CaCu$_{2}$SiSe$_{3}$Te [Cm, monoclinic] (ordered, space group Cm, 54% unlike pairs) was studied in DFT (PBEsol), where its volume per atom equals 23.1 Å^3/atom.
Within PET-OMAD-S (machine-learned potential), Cu$_{2}$CdSnSe$_{3}$Te [Aem2, orthorhombic] is found to have a G$_{Hill}$ of 18.74 GPa, an E$_{Hill}$ of 50.57 GPa, a maximum zone-centre vibrational frequency of the computational cell of 219.9 cm⁻¹, a total-energy difference E − E(ordered Cm) of 1.828 meV/atom, a Poisson's ratio (Voigt–Reuss–Hill average) of 0.349 and a polycrystalline longitudinal sound velocity of 3.692 km s⁻¹.
MnCo$_{3}$ [P6$_{3}$/mmc, hexagonal] (+2% biaxial strain parallel to (0001)) was studied in AM05, where its calculated band gap equals 0.00 eV.
UAs$_{2}$O$_{6}$ [P-3m1, trigonal] was studied in DFT (PBEsol), where its ΔH$_{f}$ equals -1.76 eV atom⁻¹.
antifluorite K2ReCl6 [Fm-3m] was studied in MVS (remark: not the ground state), where its calculated band gap equals 2.28 eV.
Within PET-OMAD-S (machine-learned potential), MgTl$_{2}$HfTe$_{4}$ [P4/nbm, tetragonal] is found to have a maximum zone-centre vibrational frequency of the computational cell of 269.6 cm⁻¹ and a total-energy difference E − E(ordered I-42m) of 2.989 meV/atom.
Ag$_{15}$P$_{4}$S$_{16}$Cl$_{3}$ [I-43d, cubic] (+1.5% biaxial strain parallel to (110)) was studied in r2SCAN meta-GGA (remark: doubtful: the cells may differ in a second way, such as a distortion that only some of them made, so their differences needn't come from the stated change), where its calculated band gap equals 1.65 eV.
Pd$_{2}$Te$_{3}$ [R-3m, rhombohedral] was studied in r2SCAN+rVV10, where its N(E) within ~0.2 eV of E$_{F}$ equals 0.366 states/eV per atom.
CaMgP$_{2}$Te$_{3}$Se$_{3}$ [P1, triclinic] was studied in M06-SX, where its calculated band gap equals 2.53 eV.
Within r2SCAN+rVV10, Ti$_{3}$V$_{3}$MoCo [Fmmm, orthorhombic] is found to have a volume per atom of 14.2 Å^3/atom.
In$_{4}$Al$_{3}$NP$_{6}$ [R3m, rhombohedral] was studied in PET-OMat-S (machine-learned potential), where its C44 equals 33.23 GPa, its Poisson's ratio (Voigt–Reuss–Hill average) equals 0.279, its hardness (Vickers, empirical estimate) equals 5.671 GPa, its polycrystalline longitudinal sound velocity equals 5.596 km s⁻¹, its transverse wave speed c$_{T}$ in a polycrystalline solid equals 3.098 km s⁻¹ and its θ$_{D}$ from elastic constants equals 364.3 K.
Within HSE06 hybrid DFT, Hf$_{3}$Ru$_{4}$Al [R-3m, rhombohedral] is found to have a N(E) within ~0.2 eV of E$_{F}$ of 0.329 states/eV per atom, a G$_{Hill}$ of 112.5 GPa, an E$_{Hill}$ of 287.8 GPa, a C11 of 364.3 GPa, a C12 of 134.3 GPa and a C13 of 151.8 GPa.
Within r2SCAN meta-GGA, C$_{3}$H$_{6}$N$_{10}$O$_{3}$ [P1, triclinic] (under an applied pressure of 2 GPa) is found to have a calculated min. direct gap of 1.644 eV.
Pt$_{2}$CoNiAl$_{4}$ [P4mm, tetragonal] was studied in HSE12, where its N(E) within ~0.2 eV of E$_{F}$ equals 0.259 states/eV per atom.
TiPtPb [F-43m, cubic] was studied in DFT-LDA, where its volume per atom equals 19.8 Å^3/atom.
AuNCO [R-3, rhombohedral] was studied in DFT-LDA (remark: doubtful: it includes the strain energy of another functional's geometry), where its ΔH$_{f}$ equals 0.39 eV atom⁻¹.
Within HSE06 hybrid DFT, L10 PtCo [P4/mmm] (remark: not the ground state) is found to have a N(E) within ~0.4 eV of E$_{F}$ of 0.338 states/eV per atom and a maximum local spin moment of 2.351 μB. Experiment gives it an ordered moment of 1.7 μB (for Co, on a powder).
Within r2SCAN meta-GGA, La2O3 [Pnma] is found to have a distance from oxygen to the furthest atom in its first coordination sphere of 2.782 Å.
Within HSE06 hybrid DFT, GaBiTa$_{2}$O$_{8}$ [Cm, monoclinic] (in the unit cell of InGaTa$_{2}$O$_{8}$) is found to have a calculated min. direct gap of 4.280 eV.
RuPt2Ni2Al5 [P4mm] was studied in PET-OMat-S (machine-learned potential), where its lowest optical phonon frequency at Γ (imaginary shown as negative) equals 56.36 cm⁻¹.
Within DFT-LDA, VPd5 [Cmmm] (-2.4% biaxial strain in the (100) plane, other dimensions held) is found to have a N(E) within ~0.2 eV of E$_{F}$ of 0.969 states/eV per atom, a spin polarisation near the Fermi level of 24.05 % and a maximum local spin moment of 0.468 μB.
Within r2SCAN meta-GGA, Ca$_{2}$Au$_{2}$Ga$_{3}$Al [Cm, monoclinic] (under an applied pressure of 8 GPa) is found to have a volume per atom of 18.0 Å^3/atom.
Within r2SCAN+D3(BJ), InNbS$_{3}$ [P2$_{1}$/m, monoclinic] is found to have a N(E) within ~0.2 eV of E$_{F}$ of 0.201 states/eV per atom.
Within DFT (PBEsol), Sc$_{2}$Rh$_{4}$TlAl [P4/mmm, tetragonal] (remark: without LO-TO splitting) is found to have a highest-frequency Γ mode without LO–TO splitting of 327 cm⁻¹.